[DD-RSH-CAM] cubic Cs2NaGaBr6 (Fm-3m), at the lattice parameters of Cs2NaInBr6: calculated band gap E_g = 4.10 eV
[HSE06] ScGa2BN4 (R3m): calculated band gap E_g = 3.42 eV
[r2SCAN] orthorhombic PdO2F (C2221): average DOS within approximately ±0.2 eV of the Fermi level = 0.460 states/eV per atom
[PBEsol] zinc-blende beryllium telluride: volume per atom = 22.0 Å^3/atom
[HSE06] tetragonal PbMoO4 (lead molybdate) (I41/amd): calculated minimum direct band gap = 4.168 eV, VRH shear modulus G = 17.93 GPa, isotropic Young's modulus in the Voigt–Reuss–Hill (VRH) scheme = 49.26 GPa, elastic stiffness coefficient c11 = 105.4 GPa, elastic stiffness coefficient c12 = 27.46 GPa, elastic stiffness coefficient c13 = 48.53 GPa [expt.: PbMoO4 (I41/a): Young's modulus = 66 GPa; PbMoO4 (wulfenite, I41/a): shear modulus = 24.5 GPa (single crystal, 298 K, isotropic average)]
[HSE06] rhombohedral TlAgMnSnBr6 (R3): strong-absorption onset (α = 10 μm⁻¹) = 4.153 eV, spectral reflectance at 589 nm = 13.59 %, refractive index at 589 nm = 2.168, extinction coefficient κ (λ = 589 nm) = 0.000, refractive index at 193 nm = 2.245, extinction coefficient κ (λ = 193 nm) = 1.150
[PET-OMAD-S (machine-learned potential)] orthorhombic CdHg4S2Se3 (Imm2): volume per atom = 27.2 Å^3/atom
[PBEsol] Ge9Sn (I-4): volume per atom = 24.0 Å^3/atom
[MACE-MPA-0 (machine-learned potential)] Ti6In2O (Fm-3m): bulk modulus B_0 = 129 GPa
[MS2] monoclinic Li3GaH6 (C2/m) (remark: doubtful: it includes the strain energy of another functional's geometry): ΔE_f = -0.19 eV atom⁻¹
[r2SCAN+rVV10] C6H4S4 (P21/c), at 1.5 GPa: hole conductivity effective mass (directional harmonic mean) = 1.723 m₀
[rVV10] monoclinic C6H6O4 (P21): ΔE_f = -0.52 eV atom⁻¹
[GFN1-xTB (tight binding)] trigonal SnPt3S4Se4 (P3m1) (remark: without LO-TO splitting): top zone-centre optical mode = 310 cm-1
[SevenNet-0 (machine-learned potential)] tetragonal SnCd2S2Se (I4mm), (110) biaxial strain, ε = +0.75% (remark: doubtful: it relaxed to a cell whose proportions differ from the given one's by over 8%): energy relative to the unstrained structure = 0.577 meV/atom, mean in-plane stress σ_∥ (positive = tensile) = 0.502 GPa
[GW (G₀W₀@r2SCAN)] rhombohedral MgCdSeTe (R3m): calculated band gap E_g = 2.17 eV
[PBEsol] cubic BaPbTaNbO6 (F-43m): ΔE_f = -2.53 eV atom⁻¹
[PBEsol+SOC] tetragonal ScFeGe (I4/mmm), ferromagnetic configuration: average DOS within approximately ±0.4 eV of the Fermi level = 0.622 states/eV per atom, maximum spin magnetic moment on a single atom = 0.311 μ_B, highest atom-resolved orbital moment m_L in absolute value = 0.015 μ_B [expt.: ScFeGe (P-62m): ordered moment = 0.53 μB (for Fe, at 4 K, by neutron diffraction, on a single crystal)]
[PET-OMat-S (machine-learned potential)] tetragonal Ta2WGe2 (P4/mbm): frequency of the lowest Γ-point optical mode (negative values denote imaginary frequencies) = 46.66 cm-1
[r2SCAN] monoclinic La3Y3P2As4 (C2), under uniaxial strain of +1.5% in the [010] direction: calculated band gap E_g = 0.00 eV
[HSE06+D3(BJ)] monoclinic TaPtS2Se2 (P2/m): calculated band gap E_g = 0.00 eV
[r2SCAN] triclinic Ti2Mo8AlNi (P-1), P = 3 GPa: longest Al–X distance (X = first-shell neighbor) = 3.172 Å, volumetric change = -1.408 %
[PET-OMAD-S (machine-learned potential)] monoclinic AgGa3AsPSe2 (P2), ordered variant in P2: shear sound speed (polycrystalline) = 2.304 km s⁻¹, Θ_D (elastic) = 270.4 K
[TASK] hexagonal Ba2PtCuSb2 (P-6m2), under biaxial strain of +3% in the (0001) plane, other dimensions fixed: average DOS within approximately ±0.2 eV of the Fermi level = 0.438 states/eV per atom
[r2SCAN] cubic Ba4Ga6O12S (I-43m), at the lattice parameters of Sr4Ga6O12S: mean nearest-neighbor separation = 1.997 Å, avg. NN distance at the Ba site (3 neighbors) = 2.579 Å
[HSE06] triclinic Cd2SnSe3S (P1): length of lattice vector a = 5.802 Å, b lattice parameter = 5.826 Å, c = 7.166 Å, density ρ = 5.097 g/cm3, mean nearest-neighbor separation = 2.512 Å
[SevenNet-l3i5 (machine-learned potential)] tetragonal Sc5Co4Pb (P4/mmm): ΔE_f = -0.39 eV atom⁻¹
[PBEsol] orthorhombic Cu4CdHgI8 (Amm2): ΔE_f = -0.44 eV atom⁻¹
[PBEsol+DMFT] orthorhombic La2Mn2O5 (Pbam): calculated band gap E_g = 0.00 eV
[PBEsol] tetragonal K3Tl2AuO2Te (P-4m2) (remark: doubtful): hole conductivity effective mass (directional harmonic mean) = 0.774 m₀
[TASK] triclinic AgGaP2SeS5 (P1): calculated band gap E_g = 1.91 eV
[HSE12s] tetragonal Mn5Ga2Ge (I-4m2), (001) biaxial strain, ε = -2% (remark: not the ground state): calculated band gap E_g = 0.00 eV
[r2SCAN] tetragonal Ti3VRh4 (I4/mmm) (remark: doubtful): ΔE_f = -0.70 eV atom⁻¹